Computed values

CaCo₂Si₂N [I4/mmm, No. 139] was studied in LDA, where its density of states within about 0.2 eV of the Fermi energy equals 0.607 states/eV per atom.
Within SCAN+rVV10, USeTe [Pnma, No. 62] is found to have a density of states within about 0.4 eV of the Fermi energy of 2.086 states/eV per atom, a spin polarization near the Fermi level of 97.13 % and a highest spin magnetic moment among all atomic sites of 2.244 μB.
SrPtGe₃ [I4mm, No. 107] was studied in PBEsol, where its density of states within about 0.2 eV of the Fermi energy equals 0.326 states/eV per atom.
Within MS-B86bl, W substituting for Mo in ZrMoSi [Pnma] (12.5% W) is found to have a density of states within about 0.4 eV of the Fermi energy of 0.442 states/eV per atom.
Within optB88-vdW, HfZrV4 [F-43m] is found to have a density of states within about 0.4 eV of the Fermi energy of 1.920 states/eV per atom.
Within r²SCAN, the (101̄0) face of Sc₂GeSe [R3̄m, No. 166] (4.4 Å thick film) is found to have a surface energy γ of 1.15 J/m².
Within optB86b-vdW, MnPdCo₃Ni₃ [Pm, No. 6] is found to have a density of states within about 0.4 eV of the Fermi energy of 1.224 states/eV per atom, a spin polarization near the Fermi level of -54.21 % and a highest spin magnetic moment among all atomic sites of 3.250 μB.
Within PBEsol, the (112̄0) face of FeCoPtNi [R3m, No. 160] (3.9 Å thick film) is found to have a magnetization M of 1.47 μ_B/atom.
An ultrathin sheet of WMo₂Se₆ [Cm, No. 8] (2 ML) was studied in MACE-MPA-0+D3(BJ) (machine-learned potential), where its energy of cleavage equals 0.51 J/m².
Within optB88-vdW, V3Ir [Fm-3m] is found to have a density of states within about 0.2 eV of the Fermi energy of 0.733 states/eV per atom and an average electron speed at the Fermi level of 2.532 10⁵ m/s.
Within PBEsol, the (010) surface of PdNiSn4 [P21/c] (13.9 Å film) is found to have a surface energy γ of 0.80 J/m².
Within HSE06, an ultrathin sheet of Sn₂NiF₆ [P3̄, No. 147] (1-layer slab) is found to have an electron band mass of 1.26 m_e.
V substituting for Nb (site 3 of 6) in Nb14WPt [Cmmm] (1 in 28) was studied in HSE06, where its density of states within about 0.4 eV of the Fermi energy equals 0.836 states/eV per atom.
The (112̄0) face of Ta₂NbCN₂ [P3m1, No. 156] (7.4 Å thick film) was studied in PET-OMat-S (machine-learned potential), where its surface energy γ equals 2.68 J/m².
The (100) face of ordered Ga₀.₄Al₀.₆As₀.₆Sb₀.₄ [I4̄m2, No. 119] (4.2 Å thick film) was studied in GAM, where its E_vac − E_VBM equals 4.76 eV.
SrNi₂Ga₂ [I4/mmm, No. 139] was studied in r²SCAN, where its formation enthalpy equals -0.40 eV/atom.
Within HSE06, Cd₆ZnSe₃Te₄ [Cm, No. 8] is found to have a formation enthalpy of -0.67 eV/atom.
A zirconium atom occupying a titanium lattice site (Zr_Ti) in TiIr₄Zn₂Ga [P4/mmm, No. 123] (substitution level 1/4) was studied in PBEsol, where its substitutional energy equals 0.29 eV.
Within HSE12, the (001) face of SrBiAs [Cmcm, No. 63] (4.3 Å thick film) (remark: doubtful) is found to have a density of states within about 0.2 eV of the Fermi energy of 0.662 states/eV per atom.
A neutral lithium interstitial defect (Liᵢ) in NiTeO₄ [Imma, No. 74] (24-atom supercell) was studied in r²SCAN (remark: not the ground state; doubtful: the moment doesn't fit the electron count, so bands are partly filled on this k-mesh), where its M_tot per cell equals 8.542 μB and its highest spin magnetic moment among all atomic sites equals 1.667 μB.
An ultrathin sheet of tin monosulfide [Cmc2₁, No. 36] (1-layer slab) was studied in r2SCAN+rVV10, where its energy of cleavage equals 0.49 J/m².
Within optB88-vdW, a sheet of Ta2W2MoS10 [Cm] (1 layer) (remark: doubtful: it includes the strain energy of another functional's geometry) is found to have a formation enthalpy of -1.09 eV/atom.
Within HISS+SOC, the (010) surface of MgTe2 [Pnnm] (10.6 Å film) is found to have a conduction band minimum below the vacuum level of 3.74 eV.
A neutral Pd vacancy in La2PdSi3 [Fmmm] (24-atom cell) was studied in TM, where its density of states within about 0.4 eV of the Fermi energy equals 0.479 states/eV per atom.
A (110) film of RbK4F5 (about 11 Å thick ({321} on the underlying cubic axes), with Tl for the outermost K) was studied in SOGGA, where its theoretical direct band gap equals 4.773 eV.
A phosphorus atom occupying an oxygen lattice site (P_O) (next to 2 Ge and 1 Si) in ordered Ge₀.₅Si₀.₅O₂ [Cmmm, No. 65] (substitution level 1/32) was studied in HSE06, where its substitutional energy equals 8.90 eV.
The (001) surface of Sr2O5I [C2] (5.6 Å film) was studied in r²SCAN, where its mean distance to the closest neighbouring atom equals 2.055 Å, its film thickness measured between the outermost atomic centers equals 3.476 Å and its separation of the closest pair of atoms equals 1.847 Å.
Within LDA, the (010) face of LaCoC₂ [Amm2, No. 38] (11.3 Å thick film) is found to have a workfunction of 3.48 eV.
A neutral phosphorus antisite on the indium site (P_In) (site 1 of 2) in In₂GaP₃ [Pmn2₁, No. 31] (24-atom supercell) was studied in HSE06, where its theoretical energy gap between occupied and unoccupied states equals 0.572 eV.
Within r²SCAN, a hafnium atom occupying a zirconium lattice site (Hf_Zr) (14-fold site) in Zr₆TiBi₂ [P6̄2m, No. 189] (with 16.7% hafnium) is found to have a density of states within about 0.4 eV of the Fermi energy of 0.714 states/eV per atom.
Within r2SCAN+rVV10, a neutral missing oxygen atom (v_O) (next to 1 Te) in Ba₂La₂CoTe₂O₁₂ [R3̄, No. 148] (38-atom host supercell, chemical potentials taken from the elemental phases) (remark: doubtful: it includes the strain energy of another functional's geometry) is found to have a formation energy E_f of 2.86 eV.
chromium antimony trisulfide [Pnma, No. 62] was studied in HSE12, where its highest spin magnetic moment among all atomic sites equals 3.003 μB. In experiments on it, the ordered moment is 2.37 μB (for Cr, neutron powder diffraction).